Calculated properties

Q: What does MACE-MPA-0 (machine-learned potential) give for MgZnO2 (P3m1) (P3m1 order with 17% unlike pairs)?
A: The energy relative to the P3m1 order with 33% unlike pairs is 2.029 meV/atom.

Q: What does HSE06@PBE give for a sheet of NbReS4 (+2.4% biaxial strain in its plane)?
A: The calculated band gap is 1.26 eV.

Q: What does DFT-LDA give for CuBaTeF (P4/nmm) (remark: doubtful)?
A: The static permittivity is 13.6.

Q: What does DFT (PBE) give for Ni₃Mg₂P (R3̄m)?
A: The volume is 13.0 Å³ per atom.

Task: estimate the WC result for FeCl₂ (C2/m) (uniaxial strain ε = +0.5% along [010]) (remark: not the ground state).
Answer: net moment 0.00 μB per atom
Experiment gives unstrained FeCl2 (R-3m) a saturation moment per atom of 1.467 μB (single crystal, in a saturating field, 4.2 K, saturation magnetisation above the metamagnetic transition).

Q: What does rSCAN give for Ni?
A: The density of states within about 0.2 eV of the Fermi level is 1.293 states/eV per atom, the mean Fermi velocity is 3.411 10⁵ m/s, the spin polarisation near the Fermi level is -77.57 % and the largest spin moment on one atom is 0.724 μB.
In the lab, it shows an ordered moment of 0.62 μB (for Ni, neutron scattering).

Task: estimate the vdW-DF result for Mg₂AsI (R3m).
Answer: bulk modulus 23 GPa

Task: estimate the DFT-LDA result for TiZrO₄ (I4̄m2) (remark: without LO-TO splitting).
Answer: top optical phonon 682 cm⁻¹
As measured, TiZrO4 (zirconium titanate, Zr/Ti disordered, Pbcn) has a highest zone-centre phonon of 790 cm⁻¹ (powder, Raman spectroscopy).

Task: estimate the DFT (PBE) result for Co5Cu3 (P-6m2) (+1.2% biaxial strain in the (0001) plane).
Answer: density of states within about 0.2 eV of the Fermi level 0.821 states/eV per atom, spin polarisation near the Fermi level -59.83 %, largest spin moment on one atom 1.752 μB, energy relative to the unstrained cell 3.234 meV/atom and mean in-plane stress, positive in tension 4.165 GPa

Q: What does SevenNet-l3i5 (machine-learned potential) give for Zn₂MgO₃ (P6₃mc)?
A: The volume is 12.3 Å³ per atom.

Task: estimate the DFT-LDA result for cubic perovskite KGeI₃.
Answer: bulk modulus 24 GPa

Q: What does DFT (PBEsol) give for Hf₇NbSi₈ (Pmmm)?
A: The calculated band gap is 0.00 eV.

Task: estimate the RPBE result for NbTaCu₂O₆ (R3).
Answer: energy of formation -1.87 eV per atom

Q: What does PET-OMat-S (machine-learned potential) give for NbHfC₂ (P4/mmm) (+1.5% biaxial strain parallel to (001)) (remark: without LO-TO splitting)?
A: The top optical phonon is 609 cm⁻¹.

Task: estimate the DFT (PBE) result for Ni₃Pt (C2/m) (uniaxial strain ε = +0.5% along [001]).
Answer: volume 12.2 Å³ per atom

Q: What does SevenNet-l3i5 (machine-learned potential) give for NbTi₃Si₈ (C222)?
A: The lowest optical phonon at the zone centre (negative if imaginary) is 137.9 cm⁻¹.